Computed values

[r²SCAN+U] AgF7V [P2_1]: formation energy = -2.3 eV per atom
[r²SCAN+U] IrNiO4 [Cmmm]: formation energy = -1.0 eV per atom
[PBE] Cs2Te [I4_1/amd]: formation energy = -0.9 eV per atom; vs expt.: Cs2Te (Pnma): formation enthalpy = -363 kJ/mol, or -1.254 eV per atom (at 298.15 K, by solution calorimetry)
[r²SCAN] GaPaPt [F-43m]: formation energy = -0.8 eV per atom